Calculated properties

Compound, Symmetry, System, Functional, Remark, Result, lab value
aluminum gallium phosphide (Al2GaP3), "Cc, #9", "(001) biaxial strain, ε = -1.5%", rev-vdW-DF2, -, calculated E_g^dir 1.951 eV, -
copper indium oxide, "P4mm, #99", 6 GPa, DFT (PBEsol), doubtful, c 2.958 Å; crystallographic density D_x 7.775 g/cm³; volume change -6.827 %, -
elemental selenium, "P3_121, #152", -, PBE+D3(BJ), -, a 4.066 Å; c 5.131 Å; crystallographic density D_x 5.356 g/cm³; mean NN distance 2.441 Å; shortest Se–neighbor distance in the first coordination shell 2.441 Å; maximum first-shell bond length around selenium 2.441 Å, "a = 4.368, c = 4.958 Å (trigonal chain structure, x-ray diffraction), density 4.8 g/cm³ (grey, 298 K)"
thallium telluride (Tl5Te3), "I4/mcm, #140", "(100) biaxial strain, ε = -1%", DFT (PBEsol), -, cell volume per atom 30.3 Å^3/atom, unstrained Tl5Te3 (I4/mcm): volume 31.37 Å³/atom (diffraction)
strontium hafnium tin oxide (Sr2HfSnO6), "I4/m, #87", -, DFT (PBEsol), -, cell volume per atom 13.4 Å^3/atom, -
ordered ScIn0.5Ga0.5O3, "R3, #146", -, DFT (PBEsol), -, a 5.272 Å; c 14.18 Å; crystallographic density D_x 5.405 g/cm³; mean NN distance 2.017 Å, -
ordered ZnSi0.25Ge0.75N2, "P1, #1", "uniaxial ε_[010] = +2.4%, ε_⊥ = 0", r²SCAN+D3(BJ), -, hole effective mass (harmonic mean over directions) 1.271 mₑ; E(ε) − E(0) 5.201 meV/atom; uniaxial stress σ (positive in tension) 5.969 GPa, -
hafnium palladium silicide (HfPdSi4), "F222, #22", 20 GPa, r²SCAN+rVV10, -, DOS near E_F (about ±0.2 eV) 0.421 states/eV per atom, -